DFT results

Crystal; Symmetry; System; Method; Calculated direct band gap [eV]; measured
orthorhombic GeS; Pnma; sheet, 3 layers; vdW-DF-cx; 1.465; bulk GeS (Pnma): smallest direct gap 1.6 eV (single crystal, room-temperature absorption)
wurtzite ZnO; P63mc; (10-10) surface, 5.7 Å film; r2SCANh+D4; 2.552; bulk ZnO (wurtzite, P63mc): band gap 3.4 eV (300 K)
(112̄0)-oriented ordered LiCl₀.₇₅Br₀.₂₅ surface; R3̄m, no. 166; d_slab = 9.3 Å; hybrid DFT (HSE06); 5.687; -
BiScSb₂Se₃Te₃; Pm, no. 6; free-standing 2D crystal, N = 2 layers; hybrid DFT (HSE06); 0.859; -
tetragonal MgH₂; -; -; hybrid DFT (HSE06); 5.783; -
In2TeSe; R3m; sheet, 3 layers; r2SCAN+D4; 0.917; -
ZnSe; -; thin (110)-oriented layer, ca. 12 Å thick, outermost selenium exchanged for tellurium; hybrid DFT (HSE06); 2.269; -
(112̄0)-oriented wurtzite AlN surface; -; d_slab = 9.4 Å; HSE06@PBE; 4.226; bulk AlN (2H, P63mc): band gap 6.2 eV (direct)